## Na2Pb2S3 (space group No. 12)
hybrid DFT (HSE06) results
computed band-gap energy: 1.94 eV

## Ba2BiNbO6 (space group No. 12), (010)-oriented surface, 12.0 Å thick
mBEEF results
computed band-gap energy: 2.96 eV
measured: Ba2BiNbO6 (double perovskite, R-3): band gap = 2.8 eV (film, 300 K, UV-vis-NIR absorption)

## Hf2ZrCrN4 (space group Pmmm)
hybrid DFT (HSE06) results
computed band-gap energy: 0.00 eV

## Al2Ga8IrRh (space group No. 97)
OFR2 results
computed band-gap energy: 0.00 eV

## Pt2Ta (space group No. 139), (001)-oriented surface, 12.6 Å thick
r²SCAN+SOC results
computed band-gap energy: 0.00 eV

## Bi2SiTi4 (space group No. 140)
hybrid DFT (HSE06) results
computed band-gap energy: 0.00 eV

## CdHg2SSe2 (space group No. 36), (100)-oriented surface, 19.2 Å thick
DFT (r2SCAN) results
computed band-gap energy: 0.76 eV

## CuGaO3SSr2 (space group No. 129), (100)-oriented surface, 9.6 Å thick
DFT (r2SCAN) results
computed band-gap energy: 0.34 eV
measured: bulk CuGaO3SSr2 (P4/nmm): band gap = 2.43 eV (powder, diffuse reflectance)